Computed values

compound, symmetry, case, method, remark, result, experiment
C1 N1 Ti1 W1, R3m, -, DFT (PBEsol), -, cell volume per atom 10 Å³ per atom, -
ordered W0.5Mo0.5N, Pmma, -, SevenNet-l3i5 (machine-learned potential), without LO-TO splitting, highest phonon wavenumber at q = 0 (without LO–TO splitting) 552 cm⁻¹, -
β-tridymite SiO2, P63/mmc, at 4 GPa, r2SCAN meta-GGA, -, cell volume per atom 16 Å³ per atom, SiO2 (P63/mmc) at ambient pressure: volume 15.23 Å³/atom (diffraction)
C2 Ca1 Hg1 O6, R-3, -, mBJ, -, conduction-band effective mass 1.10 m₀, -
CuPt-ordered Ga2AsSb, R3m, -3% uniaxial strain along [0001], DFT (PBEsol), -, cell volume per atom 25 Å³ per atom, -
C2 Ta1 Ti1, P4/mmm, -, PET-OMat-S (machine-learned potential), -, cell volume per atom 11 Å³ per atom, -
Mo1 Si1 Ti1, P-62m, -, SevenNet-0 (machine-learned potential), -, enthalpy of formation -0.7 eV per atom, -
As1 Ru1 Sb1, Pmn2_1, -, DFT (PBE), -, enthalpy of formation -0.3 eV per atom, -